DFT results

ordered Al$_{0.5}$Ga$_{0.5}$As (P1) | PET-MAD-S 1.6 (machine-learned potential) | average volume per atom 22.9 Å^3/atom
tetragonal Mn$_3$Ga | DFT (PBE) | average volume per atom 12.6 Å^3/atom
C$_2$Si$_3$ (Imm2) | DFT (PBE) | average volume per atom 12.0 Å^3/atom
K2CdSe2O6 (R-3m) | MACE-MPA-0 (machine-learned potential) | average volume per atom 17.2 Å^3/atom [experimental value: volume = 16.14 Å³/atom (298 K, diffraction)]
ordered Cd$_{0.25}$Zn$_{0.75}$Te (P-43m) | SevenNet-l3i5 (machine-learned potential) | average volume per atom 31.2 Å^3/atom
cadmium mercury telluride (CdHg$_2$Te$_3$) (Imm2), -1% equibiaxial strain in (010) | PET-OMat-S (machine-learned potential) | average volume per atom 36.4 Å^3/atom
yttrium zirconium oxide (Y$_2$ZrO$_5$) (C2/c) | DFT (PBE) | average volume per atom 14.5 Å^3/atom
ordered CdS$_{0.5}$Se$_{0.5}$ (P4/mmm) | revPBE | average volume per atom 22.7 Å^3/atom
MnZn$_3$ intermetallic (R-3m) | DFT-LDA (remark: not the ground state; doubtful) | average volume per atom 12.2 Å^3/atom [experimental value: MnZn3 (Pm-3m): volume = 14.38 Å³/atom (diffraction)]
ordered PbS$_{0.5}$Se$_{0.5}$ (P4/mmm) | DFT (PBE) | average volume per atom 28.5 Å^3/atom
hexagonal caesium cadmium bromide | PBE+D3(BJ) | average volume per atom 34.7 Å^3/atom [experimental value: CsCdBr3 (P63mc): volume = 34.87 Å³/atom (293 K, diffraction)]
silver lithium copper telluride (AgLiCu$_2$Te$_2$) (P-3m1) | DFT (PBEsol) | average volume per atom 18.6 Å^3/atom